Within HSE06@PBE, a sheet of As2S3 (on the lattice of As2Se3) is found to have an EA of 4.8 eV.
LiPtGa₂ (Fm3̄m) was studied in DFT (PBEsol), where its ρ_calc equals 10.05 g/cm3, its mean NN distance equals 2.636 angstrom, its a-axis lattice constant equals 6.088 angstrom and its mean Pt-site bond distance (CN = 8) equals 2.636 angstrom. When it is measured, a = 6.055 Å (diffraction).
ordered NbW₀.₅Mo₀.₅S₄ (Pmm2) was studied in RPBE, where its mean density of states in a window of roughly ±0.4 eV centred on EF equals 0.427 states/eV per atom.
Sr₂HfRuO₆ (P4/mmm) was studied in hybrid DFT (HSE06), where its computed electronic band gap equals 0.0 eV.
Within SevenNet-l3i5+D3(BJ) (machine-learned potential), GaAl₂Bi₃ (Imm2) is found to have a bulk modulus B of 41 GPa.
Within DFT (PBEsol), ZnMnS2 (R3m) (remark: not the ground state) is found to have a maximum site-projected spin moment of 4.255 μB.
YAlO₃ (yttrium orthoaluminate) (R32) (under uniaxial strain of -2% in the [0001] direction) was studied in DFT (PBEsol), where its ⟨ε⊥⟩ equals 0.521 %.
Within DFT-LDA, AgCu₂Sn (P4/mmm) is found to have a volume per atom of 15 A^3/atom.
Within r2SCAN+D3(BJ), TiMoS₄ (P6̄m2) is found to have a ρ_calc of 4.086 g/cm3, a mean NN distance of 2.413 angstrom, an a-axis lattice constant of 3.243 angstrom, a unit-cell parameter c of 12.14 angstrom and a mean Ti-site bond distance (CN = 6) of 2.408 angstrom.
Within DFT (PBEsol), ordered AlP₀.₂₅As₀.₇₅ (Pmm2) (+2% equibiaxial strain in (001)) (remark: without LO-TO splitting) is found to have a highest phonon wavenumber at q = 0 (without LO–TO splitting) of 403 cm-1.
Within DFT (PBE), LaSbTe (P4/nmm) (-1.6% biaxial strain in the (110) plane) is found to have an ε⊥ (normal to the (110) plane) of 0.602 %.
rock-salt SnP (Fm-3m) was studied in DFT (PBE), where its mean density of states in a window of roughly ±0.2 eV centred on EF equals 0.326 states/eV per atom and its average Fermi velocity equals 13.68 10⁵ m/s.